Q: What does vdW-DF3-opt2 give for MnP-type WP (Pnma)?
A: The calculated bandgap is 0.00 eV.
As measured, it has a band gap of 0 eV (B31, a metal, no gap).

Q: What does EAM (force field) give for orthorhombic Ti3W5 (Cmmm)?
A: The lowest optical phonon frequency at Γ (imaginary shown as negative) is 115.9 cm-1.

Q: What does LDA give for monoclinic Ga2Zn (C2/m) (remark: doubtful: it includes the strain energy of another functional's geometry)?
A: The E_f is 0.05 eV/atom.

Q: What does PET-OMat-S (machine-learned potential) give for cubic CaYCuZn (F-43m) (remark: without LO-TO splitting)?
A: The highest optical phonon frequency at Γ is 196 cm-1.

Task: estimate the HSE06 result for WC-type MoP (+0.5% biaxial strain in the (0001) plane).
Answer: mean density of states in a window of roughly ±0.2 eV centred on E_F 0.298 states/eV per atom, Fermi velocity averaged over the Fermi surface 7.687 10⁵ m/s, strain energy E_s 1.033 meV per atom and average in-plane normal stress (+ tensile, − compressive) 2.221 GPa

Q: What does HSE06+D3(BJ) give for rhombohedral BiSb3S2Te4 (R3m)?
A: The E_f is -0.20 eV/atom.

Task: estimate the vdW-DF result for tetragonal SrZnSi2N4 (I-4) (remark: doubtful: it includes the strain energy of another functional's geometry).
Answer: E_f -1.01 eV/atom

Q: What does LDA give for orthorhombic ordered Ba2Si0.5Ge0.5O4 (Pmn2_1) (remark: doubtful: it includes the strain energy of another functional's geometry)?
A: The energy relative to the composition-weighted average of Ba2SiO4 and Ba2GeO4 in their Pnma forms is 4.206 meV per atom.

Task: estimate the r²SCAN result for orthorhombic CuSn4 (Ccce).
Answer: atomic volume 24.0 Å3/atom

Q: What does PBEsol give for orthorhombic ScMoN3 (Cmcm)?
A: The E_f is -0.92 eV/atom.

Q: What does PBEsol+SOC give for orthorhombic VMnIrPt (Pmmm) (remark: doubtful)?
A: The net magnetization is 0.34 μB per atom.

Q: What does PBEsol give for tetragonal PtAuAgZn (P4mm)?
A: The bulk resistivity at room temperature is 3.8 μΩ cm.

Q: What does PBEsol+DMFT give for monoclinic Ni2AuCu (C2/m)?
A: The max. long-lived d moment (PM state) is 0.354 Bohr magnetons, the max. d-shell μ_inst is 1.007 Bohr magnetons and the quasiparticle mass enhancement is 2.412.

Task: estimate the r²SCAN result for cassiterite (SnO2) (at 4.5 GPa).
Answer: atomic volume 11.8 Å3/atom
In experiments on SnO2 (P42/mnm) at ambient pressure, the volume is 11.92 Å³/atom (diffraction).

Task: estimate the r²SCAN result for rhombohedral Al7As2Sb5 (R3m) (+2% uniaxial strain along [11-20], other dimensions held).
Answer: lowest optical phonon frequency at Γ (imaginary shown as negative) 33.44 cm-1

Task: estimate the rVV10 result for BiSb3Se4Te2 (Cm).
Answer: calculated minimum direct band gap 0.240 eV

Q: What does PBEsol give for orthorhombic Ba2CdBiAs (Cmc2_1)?
A: The arithmetic mean of the Voigt and Reuss shear moduli is 19.20 GPa, the polycrystalline Young's modulus (Hill) is 48.73 GPa, the highest Gamma-point phonon wavenumber of the calculated cell is 150.6 cm-1, the energy relative to the composition-weighted average of Ba2CdBi2 and Ba2CdAs2 in their Cmc21 forms is -1.229 meV per atom, the VRH Poisson's ratio is 0.269 and the longitudinal sound velocity v_l (polycrystalline) is 3.078 km s⁻¹.

Task: estimate the r²SCAN result for cubic CrSe2 (Pa-3).
Answer: net magnetization 0.72 μB per atom

Task: estimate the PBEsol result for tetragonal RuPt (P4/mmm).
Answer: atomic volume 14.1 Å3/atom

Q: What does HSE06 give for monoclinic ordered Al1.5In0.5S2Se (Cm)?
A: The E_f is -1.02 eV/atom.

Task: estimate the HLE17 result for trigonal CuGaSe2 (P3m1) (on the lattice of CuInSe2).
Answer: calculated bandgap 0.00 eV
In experiments on unstrained CuGaSe2 (I-42d), the band gap is 1.7 eV (experimental value quoted from Samanta).

Q: What does PET-OMAD-S (machine-learned potential) give for Ba3SrPd4Ag2 (C2)?
A: The arithmetic mean of the Voigt and Reuss shear moduli is 20.55 GPa, the polycrystalline Young's modulus (Hill) is 54.51 GPa, the highest Gamma-point phonon wavenumber of the calculated cell is 156.6 cm-1, the energy relative to the composition-weighted average of Sr2Pd2Ag and Ba2Pd2Ag in their Immm forms is 4.810 meV per atom, the VRH Poisson's ratio is 0.327 and the longitudinal sound velocity v_l (polycrystalline) is 3.251 km s⁻¹.

Q: What does PBEsol give for tetragonal CaScP (P4/nmm)?
A: The bulk resistivity at room temperature is 90.2 μΩ cm.

Q: What does PBEsol give for tetragonal SrPdAl3 (I4mm)?
A: The bulk modulus B is 74 GPa.